{"compound": "Au1 K3 O2 Te1 Tl2", "space_group": "P-4m2, No. 115", "method": "GGA-PBEsol", "remark": "doubtful", "hole mass (harmonic mean over directions) [m_e]": 0.774}
{"compound": "calcium acetylide", "space_group": "I4/mmm, No. 139", "system": "(110) plane strained biaxially by -2.4%", "method": "GGA-PBEsol", "volume [Å³ per atom]": 14.9, "lab value": "unstrained CaC2 (P-1): volume 16.32 Å³/atom (diffraction)"}
{"compound": "Nb-V-Mo compound Nb2V3Mo", "space_group": "R-3m, No. 166", "method": "r²SCAN+SOC", "remark": "doubtful: the average over energy may be far from the value at the Fermi level itself, and can even change the other way", "density of states within about 0.2 eV of the Fermi level [states/eV per atom]": 0.700}
{"compound": "indium aluminum oxide In6Al2O", "space_group": "Fm-3m, No. 225", "method": "vdW-DF2", "energy of formation [eV per atom]": -0.12}